In the lab, LiInS2 (orthorhombic wurtzite-type (beta-NaFeO2 type), Pna21) shows a band gap of 3.57 eV (single crystal, 300 K, optical absorption edge). chalcopyrite lithium thioindate (I-42d, no. 122) was studied in TASK, where its calculated band gap equals 3.72 eV.
Within HSE12s, HgCdZn6Se8 (P-42m, no. 111) is found to have a calculated band gap of 1.99 eV.
Within N12, Ba2IrZnN (P4/mmm) (+1% uniaxial strain along [110]) is found to have a calculated band gap of 0.00 eV.
Within r²SCAN, AlTlSb2 (I-42d, no. 122) (remark: doubtful: the gap is so narrow that the bands may be crossed or inverted) is found to have a calculated band gap of 0.09 eV.
Within TM, half-Heusler NbIrGe (F-43m, no. 216) is found to have a calculated band gap of 0.70 eV.
RbO2Cl (Cmcm) (-0.5% biaxial strain in the (001) plane) was studied in HSE06, where its calculated band gap equals 4.17 eV.
Ag3Zn (P63/mmc, no. 194) was studied in HSE06, where its calculated band gap equals 0.00 eV.
Within PBEsol+SOC, HgSnN2 (I-42d) (on the lattice of CdSnN2) is found to have a calculated band gap of 0.00 eV.
Experimentally, MgSiN2 (wurtzite-type superstructure, orthorhombic, Pna21) has a band gap of 5.6 eV (powder, X-ray absorption and emission spectroscopy). Within GW (G0W0@r²SCAN), chalcopyrite magnesium silicon nitride is found to have a calculated band gap of 5.20 eV.
Within HSE06, TiNbMoP3 (R3, no. 146) is found to have a calculated band gap of 0.00 eV.
KGe2H3O5 (P1, no. 1) was studied in HSE06, where its calculated band gap equals 3.13 eV.
Hf2N (P-3m1) was studied in r²SCAN, where its calculated band gap equals 0.00 eV.
Experiment gives unstrained CuBS2 (I-42d) a band gap of 3.61 eV (powder, UV-Vis diffuse reflectance). Within GW (G0W0@HSE06), CuBS2 (I-42d, no. 122) ((110) plane strained biaxially by +2%) is found to have a calculated band gap of 2.89 eV.
ZrPt8 (I4/mmm, no. 139) (at the lattice parameters of WPt8) was studied in LDA, where its calculated band gap equals 0.00 eV.
Within HSE06, Cs2TiBr5I (I4mm) is found to have a calculated band gap of 2.34 eV.
Sr2Lu2Cu2Se3S3 (Cm, no. 8) was studied in WC, where its calculated band gap equals 1.13 eV.
HfWSi (Ima2, no. 46) was studied in revTPSS, where its calculated band gap equals 0.00 eV.
Be2CuGaS4 (I-42m, no. 121) was studied in MVS, where its calculated band gap equals 2.77 eV.
Within r²SCAN+rVV10, NiCN2 (R-3m) (-3% biaxial strain in the (0001) plane) is found to have a calculated band gap of 1.29 eV.
As measured, PdSbSe (phase not stated) has a band gap of 0 eV (a metal, no gap). Within rev-vdW-DF2, PdSbSe (Pmn21, no. 31) is found to have a calculated band gap of 0.00 eV.
WTaSi2 (P-6m2) (on the lattice of WMoSi2) was studied in PBEsol, where its calculated band gap equals 0.00 eV.
Within HSE06, TiWS2Te2 (P-6m2, no. 187) (-1% uniaxial deformation along [11-20]) is found to have a calculated band gap of 0.00 eV.
Within HSE06@PBE, Li2HgI4 (P-42m, no. 111) is found to have a calculated band gap of 2.55 eV.
Within revM11, ordered WS1.5Se0.5 (P3m1, no. 156) is found to have a calculated band gap of 5.38 eV.
RbNaAg2Se2Te4 (C2, no. 5) was studied in HSE06, where its calculated band gap equals 0.68 eV.
Within mBJ, Cd2HgS2Se (Imm2, no. 44) is found to have a calculated band gap of 1.51 eV.
LaTi2Ir2 (I4/mmm, no. 139) was studied in HSE06, where its calculated band gap equals 0.00 eV.
Experiment gives Ti2GeC (MAX phase) a band gap of 0 eV (metallic, no gap). Ti2GeC (R-3m, no. 166) was studied in r²SCAN+D3(BJ)-ATM, where its calculated band gap equals 0.00 eV.
Ta2Ti2Ir3Rh (Fmmm, no. 69) was studied in HSE06, where its calculated band gap equals 0.00 eV.
Within PBEsol, W3Mo5 (C2) (on the lattice of Ta3Mo5) is found to have a calculated band gap of 0.00 eV.
Experiment gives Ca3GeO (Imma) an optical gap of 0.8 eV (from a Tauc plot for a direct gap, at room temperature, by diffuse reflectance, on a pressed powder). Within HSE06, cubic antiperovskite Ca3GeO (Pm-3m) (+1.5% uniaxial strain along [001], other dimensions held) is found to have a calculated band gap of 0.44 eV.
Ca2MgPd2 (Immm, no. 71) ((001) plane strained biaxially by +2.4%) was studied in AM05, where its calculated band gap equals 0.00 eV.